Simulation summary

1. Na2MoO4 (Fd-3m, No. 227): PBE+D3 high-frequency dielectric constant 2.91
2. ZnIn2Te4 (I-4): LAK lattice parameter a 6.327 Å, unit-cell parameter c 12.768 Å [lab value: a = 6.122, c = 12.24 Å (defect chalcopyrite, 298 K)]
3. Eu3In2P4 (Pnnm, No. 58): r²SCAN0 volume 26.1 A^3/atom [lab value: volume = 25.59 Å³/atom (90 K, diffraction)]
4. rock-salt NdN: r²SCANh (remark: 4f levels left out) calculated band gap Eg 0.62 eV
5. PbVO2(SeO3)F (Pbca, No. 61): optB88-vdW volume 14.6 A^3/atom [lab value: volume = 14.46 Å³/atom (293 K, diffraction)]
6. Ag2In2GeSe6 (Cc, No. 9): r2SCAN meta-GGA lattice parameter a 12.884 Å, unit-cell parameter c 12.801 Å, angle between the a and c axes 109.40 ° [lab value: a = 12.692, b = 7.492, c = 12.644 Å (on the paper's own axes)]
7. tetradymite-type Sb2Te2Se: r²SCAN0 calculated band gap Eg 1.16 eV [lab value: band gap = 0.34 eV (296 K, optical transmission)]
8. CaTe2O5 (P2_1/c, No. 14): HSE06 hybrid DFT lattice parameter a 9.556 Å, b lattice parameter 5.808 Å, unit-cell parameter c 11.063 Å, angle between the a and c axes 114.26 °
9. α-CsCl (Pm-3m, No. 221): vdW-DF-cx vL 2.88 km/s, vT 1.71 km/s, θ_Debye 173 K [lab value: longitudinal speed of sound = 2.809 km/s (CsCl type, 298 K, Hill average from single-crystal constants, ultrasonic pulse), transverse speed of sound = 1.594 km/s (CsCl type, 286 K, Hill average from single-crystal constants, ultrasonic pulse), Debye temperature = 168 K (CsCl structure, from elastic constants, near 0 K)]
10. Si2ON2 (Cmc2_1, No. 36): BLYP heat of formation -1.59 eV/atom [lab value: formation enthalpy = -925 kJ/mol, or -1.917 eV/atom (sinoite, 298.15 K)]
11. rock-salt MnO: optB88-vdW volume 10.8 A^3/atom [lab value: volume = 10.99 Å³/atom (diffraction)]
12. MnP-type PdGe (Pnma): r2SCAN meta-GGA lattice parameter a 5.804 Å, b lattice parameter 3.564 Å, unit-cell parameter c 6.295 Å [lab value: a = 5.782, b = 3.481, c = 6.259 Å (diffraction, on the paper's own axes)]
13. Cs2HgCl4 (Pnma, No. 62): optB88-vdW compression modulus 14 GPa
14. Cs2SnP2Se6 (P2_1/c, No. 14): HSE06 hybrid DFT volume 35.4 A^3/atom [lab value: volume = 32.97 Å³/atom (293 K, diffraction)]
15. Eu3Fe5O12 (Ia-3d): r²SCAN+D4 Eu spin moment 6.02 Bohr magnetons, Fe spin moment 3.78 Bohr magnetons
16. LaCuOS (P4/nmm, No. 129): DFT (PBE) calculated direct band gap 1.66 eV [lab value: band gap = 3.1 eV (298 K)]